Calculated properties

formula  symmetry  case  theory  result  observed
Al2Ti5C3 MAX phase  -  -  DFT-LDA  unit cell dimension a 3.023 Å; c-axis length 47.73 Å  a = 3.064, c = 48.23 Å (powder, X-ray diffraction)
Al6Ni3CoRu2  Cmmm  -  DFT (PBE)  unit cell dimension a 4.166 Å; b-axis lattice constant 12.49 Å; c-axis length 5.777 Å; density 6.617 g cm⁻³; average nearest-neighbor distance 2.505 Å; minimum interatomic distance 2.482 Å  -
WNbTaC3  I4mm  -  DFT-LDA  unit cell dimension a 3.097 Å; c-axis length 13.11 Å  -
HgCdSSe  R3m  -  DFT (PBEsol)  unit cell dimension a 4.236 Å; c-axis length 20.74 Å  -
half-Heusler NiTiSi  -  -  DFT (PBEsol)  unit cell dimension a 5.515 Å; density 5.331 g cm⁻³; average nearest-neighbor distance 2.388 Å; minimum interatomic distance 2.388 Å  -
carbon  Fd-3m  substitutional Si atom, on 1 of 54 sublattice sites  r2SCAN meta-GGA  unit cell dimension a 3.599 Å; ⟨d_NN⟩ (dopant site, 4-fold coordination) 1.721 Å; relative change in mean atomic volume 3.026 %  -
NbSiC2  P6_3mc  -  DFT-LDA  unit cell dimension a 3.163 Å; c-axis length 11.01 Å; density 5.051 g cm⁻³; average nearest-neighbor distance 1.941 Å; minimum interatomic distance 1.904 Å  -
actinium dihydride  Fm-3m  F dopant on a H site, on 1 of 32 sublattice sites  r2SCAN meta-GGA  unit cell dimension a 5.920 Å; ⟨d_NN⟩ (dopant site, 4-fold coordination) 2.606 Å; relative change in mean atomic volume 0.198 %  -
Ba2AlTaO6  Fm-3m  Cd substituting for Al, 1 in 4  DFT (PBEsol)  unit cell dimension a 8.038 Å; ⟨d_NN⟩ (dopant site, 6-fold coordination) 2.109 Å; relative change in mean atomic volume 3.829 %  -
In5Sb4Bi  Imm2  -  DFT (PBEsol)  unit cell dimension a 4.658 Å; b-axis lattice constant 23.20 Å; c-axis length 6.536 Å; density 5.973 g cm⁻³; average nearest-neighbor distance 2.832 Å; minimum interatomic distance 2.824 Å  -
HfWS2Te2  P3m1  Bi dopant on a Te site (next to 3 W), on 1 of 8 sublattice sites  rVV10  unit cell dimension a 3.556 Å; c-axis length 13.35 Å; ⟨d_NN⟩ (dopant site, 3-fold coordination) 2.942 Å; relative change in mean atomic volume 0.751 %  -
Zn3V  Pm-3m  -  DFT (PBEsol)  unit cell dimension a 3.765 Å; density 7.685 g cm⁻³; average nearest-neighbor distance 2.663 Å; minimum interatomic distance 2.663 Å  a = 3.848 Å (diffraction)